Computed values

| compound | symmetry | functional | volume [Å³ per atom] | experiment |
|---|---|---|---|---|
| RbSeF6 | R-3m | r²SCAN | 16.1 | - |
| TlCoZrSe3 | P21/m | r2SCAN+rVV10 | 24.4 | - |
| BaPdSn2Si | I4mm | r²SCAN | 24.6 | - |
| Rb3ScTa2O8 | P-3m1 | r²SCAN | 17.7 | - |
| V3FeRu2 | Cmmm | r²SCAN | 13.0 | - |
| Y6RhGa2 | P-62m | r²SCAN | 25.7 | - |
| SrMnFeP2 | I-4m2 | r²SCAN | 18.6 | - |
| Ag5Ge | Cmmm | r²SCAN | 17.3 | - |
| Pt2Mo-type MoNi2 | - | r²SCAN | 12.0 | - |
| Ba4InI2Br | P2/m | r2SCAN+rVV10 | 42.5 | - |
| YPd2Au5 | Pbam | r²SCAN | 17.8 | - |
| Fe2CrGa | F-43m | r²SCAN | 12.7 | Fe2CrGa (Fm-3m): volume 12.35 Å³/atom (diffraction) |
| Sc4Pt2Zn3 | P-3m1 | r²SCAN | 18.1 | - |
| LaAuGe2 | Cmcm | r²SCAN | 22.3 | - |
| TlNpO3 | P4/mbm | r²SCAN | 16.4 | - |
| Th2TaNbN6 | P21/c | r²SCAN | 13.1 | - |
| ScMgZn2 | P63/mmc | r²SCAN | 18.1 | - |
| Y3Pd2Zn9 | Immm | r²SCAN | 17.4 | - |
| CaZr2N3 | Immm | r²SCAN | 14.5 | - |
| Cs2LiRhCl6 | P-3m1 | r2SCAN+rVV10 | 26.0 | - |
| Sc2GeP | R-3m | r²SCAN | 19.8 | - |
| Y5O4F7 | C2 | r²SCAN | 13.0 | - |
| Li2LaCeSe4 | P2/m | r2SCAN+rVV10 | 25.3 | - |
| CsNdZnSe3 | Cmcm | r2SCAN+rVV10 | 31.1 | - |
| La3Co | Pnma | r²SCAN | 29.9 | - |
| BaInGeF | P4/nmm | r2SCAN+rVV10 | 23.7 | - |
| TiVCr | Cmcm | r²SCAN | 14.3 | - |
| VMnFe4 | P2/c | r²SCAN | 12.2 | - |
| ordered SrMg0.75Zn0.25 | P4/mmm | r²SCAN | 34.9 | - |
| LaFeBN | P4/nmm | r²SCAN | 13.4 | - |
| Y2Au3Ga2 | C2/m | r²SCAN | 20.0 | - |
| Ca3LaZn4 | P4/mmm | r²SCAN | 25.0 | - |